compound; symmetry; method; remark; result; experiment
Heusler Fe2MnAl; Fm-3m; revTPSS; -; "largest site-resolved magnetic moment 2.11 μ_B; volume magnetization μ_0M 0.00 T; magnetic energy difference ΔE = E_other − E_FM (lowest-energy other order) -53 meV per magnetic atom"; saturation moment per atom 0.3425 μB (2 K, spontaneous magnetization)
CoSbSe; P2/m, #10; r2SCAN+rVV10; -; "largest site-resolved magnetic moment 0.28 μ_B; volume magnetization μ_0M 0.04 T; absolute value of the spin polarization at E_F 12 %; magnetic energy difference ΔE = E_other − E_FM (lowest-energy other order) 4 meV per magnetic atom"; -
Na2Ni3O5; C2/m; r2SCAN+U; the magnetic order is undecided; "largest site-resolved magnetic moment 1.51 μ_B; volume magnetization μ_0M 0.00 T; absolute value of the spin polarization at E_F 0.00 %; magnetic energy difference ΔE = E_other − E_FM (lowest-energy other order) -18 meV per magnetic atom"; -
nickel (Ni); -; r2SCAN+rVV10; -; "largest site-resolved magnetic moment 0.81 μ_B; volume magnetization μ_0M 0.84 T; absolute value of the spin polarization at E_F 76 %; magnetic energy difference ΔE = E_other − E_FM (lowest-energy other order) 92 meV per magnetic atom"; ordered moment 0.6 μB (for Ni, reduced to saturation at 0 K), saturation magnetisation 0.609 T (300 K)
CuFeO3; R-3, #148; r2SCAN+U+rVV10; -; "largest site-resolved magnetic moment 3.81 μ_B; volume magnetization μ_0M 0.72 T; magnetic energy difference ΔE = E_other − E_FM (lowest-energy other order) -264 meV per magnetic atom"; -
MnAl7Ti8N16; P-1, #2; r²SCAN; -; "largest site-resolved magnetic moment 3.72 μ_B; volume magnetization μ_0M 0.00 T; absolute value of the spin polarization at E_F 0.00 %; magnetic energy difference ΔE = E_other − E_FM (lowest-energy other order) -20 meV per magnetic atom"; -
ZnNi15Si8O32; C2/m, #12; r2SCAN+U; the magnetic order is undecided; "largest site-resolved magnetic moment 1.70 μ_B; volume magnetization μ_0M 0.04 T; magnetic energy difference ΔE = E_other − E_FM (lowest-energy other order) -2 meV per magnetic atom"; -
Pr2CoSn4; Amm2, #38; r2SCAN+rVV10; 4f moments left out; "largest site-resolved magnetic moment 1.01 μ_B; volume magnetization μ_0M 0.00 T; absolute value of the spin polarization at E_F 0.00 %; magnetic energy difference ΔE = E_other − E_FM (lowest-energy other order) -5 meV per magnetic atom"; -
Mn2Pt6B; Fm-3m; r²SCAN; the magnetic order is undecided; "largest site-resolved magnetic moment 4.33 μ_B; volume magnetization μ_0M 0.86 T; absolute value of the spin polarization at E_F 1 %; magnetic energy difference ΔE = E_other − E_FM (lowest-energy other order) 1 meV per magnetic atom"; -
Mn2Fe; I4/mmm, #139; r²SCAN; -; "largest site-resolved magnetic moment 3.31 μ_B; volume magnetization μ_0M 0.00 T; absolute value of the spin polarization at E_F 0.00 %; magnetic energy difference ΔE = E_other − E_FM (lowest-energy other order) -152 meV per magnetic atom"; -
Mg31CrO32; P4/mmm, #123; r2SCAN0; the magnetic order is undecided; "largest site-resolved magnetic moment 3.20 μ_B; volume magnetization μ_0M 0.08 T"; -
Fe7Ni2; P-3m1, #164; r²SCAN; -; "largest site-resolved magnetic moment 3.02 μ_B; volume magnetization μ_0M 2.39 T; absolute value of the spin polarization at E_F 52 %; magnetic energy difference ΔE = E_other − E_FM (lowest-energy other order) 118 meV per magnetic atom"; -
Ba16FeGe15Si16; R3, #146; r2SCANh; the magnetic order is undecided; "largest site-resolved magnetic moment 3.07 μ_B; volume magnetization μ_0M 0.04 T"; -
chromium arsenide (CrAs); F-43m, #216; r²SCAN; -; "largest site-resolved magnetic moment 3.07 μ_B; volume magnetization μ_0M 0.78 T; absolute value of the spin polarization at E_F 100 %; magnetic energy difference ΔE = E_other − E_FM (lowest-energy other order) 258.5 meV per magnetic atom"; "saturation magnetisation 0.704 T (zincblende); CrAs (orthorhombic MnP-type, Pnma): ordered moment 1.7 μB (powder, for Cr, neutron diffraction)"
cobalt(II) telluride (CoTe); F-43m, #216; r2SCAN+rVV10; -; "largest site-resolved magnetic moment 2.17 μ_B; volume magnetization μ_0M 0.00 T; magnetic energy difference ΔE = E_other − E_FM (lowest-energy other order) -194.5 meV per magnetic atom"; -
LiCo2Ni5; P4/mmm, #123; r²SCAN; -; "largest site-resolved magnetic moment 2.02 μ_B; volume magnetization μ_0M 0.96 T; absolute value of the spin polarization at E_F 64 %; magnetic energy difference ΔE = E_other − E_FM (lowest-energy other order) 34 meV per magnetic atom"; -
CaCu3Mn2Ru2O12; Pn-3, #201; r²SCAN; the magnetic order is undecided; "largest site-resolved magnetic moment 2.75 μ_B; volume magnetization μ_0M 0.30 T; absolute value of the spin polarization at E_F 100 %; magnetic energy difference ΔE = E_other − E_FM (lowest-energy other order) -21 meV per magnetic atom"; -
HgV4O10; C2/m, #12; r²SCAN; the magnetic order is undecided; "largest site-resolved magnetic moment 0.34 μ_B; volume magnetization μ_0M 0.06 T; absolute value of the spin polarization at E_F 100 %; magnetic energy difference ΔE = E_other − E_FM (lowest-energy other order) 0.0 meV per magnetic atom"; -
Rh7Pt5; C2/m, #12; r²SCAN; the magnetic order is undecided; "largest site-resolved magnetic moment 0.39 μ_B; volume magnetization μ_0M 0.20 T; absolute value of the spin polarization at E_F 17 %; magnetic energy difference ΔE = E_other − E_FM (lowest-energy other order) 1 meV per magnetic atom"; -
Cu2NiSnO4; C2/m, #12; r²SCAN; -; "largest site-resolved magnetic moment 1.63 μ_B; volume magnetization μ_0M 0.00 T; magnetic energy difference ΔE = E_other − E_FM (lowest-energy other order) -7 meV per magnetic atom"; -
Mg3NiO4; R-3m; r2SCAN+U; the magnetic order is undecided; "largest site-resolved magnetic moment 1.69 μ_B; volume magnetization μ_0M 0.31 T; magnetic energy difference ΔE = E_other − E_FM (lowest-energy other order) 0.0 meV per magnetic atom"; -
NiGe(BO3)2; R-3, #148; r2SCAN+U; the magnetic order is undecided; "largest site-resolved magnetic moment 1.74 μ_B; volume magnetization μ_0M 0.27 T; magnetic energy difference ΔE = E_other − E_FM (lowest-energy other order) 0.0 meV per magnetic atom"; -
ScWO4; Cmmm, #65; r2SCAN+U; -; "largest site-resolved magnetic moment 0.45 μ_B; volume magnetization μ_0M 0.00 T; magnetic energy difference ΔE = E_other − E_FM (lowest-energy other order) -2 meV per magnetic atom"; -
LiRh; Pm-3m, #221; r²SCAN; the magnetic order is undecided; "largest site-resolved magnetic moment 0.37 μ_B; volume magnetization μ_0M 0.18 T; absolute value of the spin polarization at E_F 35 %; magnetic energy difference ΔE = E_other − E_FM (lowest-energy other order) 3 meV per magnetic atom"; -
Nd6InSi2; Immm, #71; r²SCAN; "4f moments left out; the magnetic order is undecided"; "largest site-resolved magnetic moment 0.06 μ_B; volume magnetization μ_0M 0.02 T; absolute value of the spin polarization at E_F 0.00 %"; -
Y6Pd2C; C2/m, #12; HSE06; the magnetic order is undecided; "largest site-resolved magnetic moment 0.08 μ_B; volume magnetization μ_0M 0.07 T"; -
Re7Co3; P21; r²SCAN; the magnetic order is undecided; "largest site-resolved magnetic moment 1.09 μ_B; volume magnetization μ_0M 0.23 T; absolute value of the spin polarization at E_F 10 %; magnetic energy difference ΔE = E_other − E_FM (lowest-energy other order) 3 meV per magnetic atom"; -
Ta3Fe8Ga; P3m1, #156; r²SCAN; -; "largest site-resolved magnetic moment 2.46 μ_B; volume magnetization μ_0M 1.16 T; absolute value of the spin polarization at E_F 10 %; magnetic energy difference ΔE = E_other − E_FM (lowest-energy other order) 10 meV per magnetic atom"; -
Ti2RuAl; P4/mmm, #123; r²SCAN; the magnetic order is undecided; "largest site-resolved magnetic moment 0.18 μ_B; volume magnetization μ_0M 0.00 T; absolute value of the spin polarization at E_F 0.00 %; magnetic energy difference ΔE = E_other − E_FM (lowest-energy other order) -2 meV per magnetic atom"; -
CeCu4Al2; I4/mmm, #139; r²SCAN; -; "largest site-resolved magnetic moment 0.72 μ_B; volume magnetization μ_0M 0.00 T; absolute value of the spin polarization at E_F 0.00 %"; -
SrLaFeO4; I4mm, #107; HSE06; -; "largest site-resolved magnetic moment 3.91 μ_B; volume magnetization μ_0M 0.00 T; magnetic energy difference ΔE = E_other − E_FM (lowest-energy other order) -205 meV per magnetic atom"; SrLaFeO4 (K2NiF4 type, I4/mmm): ordered moment 4.96 μB (single crystal, for Fe)
lithium ytterbium oxide (LiYbO2); I4_1/amd, #141; r²SCAN; the magnetic order is undecided; "largest site-resolved magnetic moment 0.94 μ_B; volume magnetization μ_0M 0.24 T"; ordered moment 1.26 μB (for Yb, at 0.27 K, by neutron diffraction, on a polycrystal)